Calculated properties

1. cubic aluminium fluoride: GW (G0W0@LDA) computed bandgap energy 12.48 eV; vs experimental value: AlF3 (R-3c): band gap = 11.0 eV (approximate value)
2. MgZnO2 [R-3m], -2% uniaxial strain along [0001]: DFT (PBEsol) average transverse strain 0.502 %
3. ordered In₀.₂₅Ga₀.₇₅Te [P3m1, No. 156]: PBE+D3(BJ) incompressibility 26 GPa
4. FeSrCO₂ [P4/mmm, No. 123], alternating spin-up and spin-down (001) planes: HSE06 hybrid DFT maximum site-projected spin moment 2.448 μ_B
5. ordered In₀.₅Al₀.₅P [P3m1, No. 156]: DFT (PBE) Hill shear modulus 37.12 GPa, Hill Young's modulus EH 94.59 GPa, c11 122.5 GPa, c12 47.86 GPa, c13 35.30 GPa
6. SnHfO₄ [Pmmn, No. 59]: r2SCAN meta-GGA E_f -2.72 eV/atom
7. hexagonal GST-147: DFT-LDA (remark: doubtful: it includes the strain energy of another functional's geometry) E_f -0.10 eV/atom; vs experimental value: formation enthalpy = -135.32 kJ/mol (layered tetradymite-like, 298 K, silver-saturated, extrapolated from 455-505 K, EMF of galvanic cells)
8. ordered Sn₁.₅Si₀.₅C [P3m1, No. 156], (0001)-plane biaxial strain: +2.4%: r²SCAN+rVV10 lattice strain Δd/d0 of the (0001) planes -0.077 %
9. Ga₂S₂Se [P-3m1, No. 164], at the lattice parameters of Al₂S₂Se: HSE06 hybrid DFT computed bandgap energy 0.00 eV
10. CrCd₂O₄ [I4/mmm, No. 139]: revPBE+U net spin moment 0.29 μB/atom
11. GdPd3 [Pm-3m]: r2SCAN meta-GGA net spin moment 1.81 μB/atom; vs experimental value: saturation moment per atom = 1.75 μB (cubic AuCu3 type, 1.8 K, isothermal magnetisation)
12. Nb2SiS [Imm2], on the lattice of Nb2GeS: revTPSS (remark: doubtful) density of states N(E) averaged over approximately EF ± 0.2 eV 0.183 states/eV per atom
13. AlB₃N₄ [P-4m2, No. 115], (110)-plane biaxial strain: -3%: r2SCAN meta-GGA lattice strain Δd/d0 of the (110) planes 1.887 %
14. NbMo [Pm-3m]: SevenNet-l3i5 (machine-learned potential) speed of sound (longitudinal, polycrystalline) 5.473 km s⁻¹, speed of sound (shear waves, polycrystal) 2.127 km s⁻¹, Debye temperature ΘD from the average sound velocity 278.8 K; vs experimental value: Nb0.5Mo0.5 (alloy, bcc, Im-3m): Debye temperature = 380 K (calorimetric)
15. indium monoselenide, nanosheet, -2% in-plane biaxial strain: HSE06 hybrid DFT computed bandgap energy 2.55 eV
16. Tl₃GeF₇ [P4/mbm, No. 127], (001)-plane biaxial strain: +1.6%: DFT (PBEsol) conduction-band effective mass 0.49 mₑ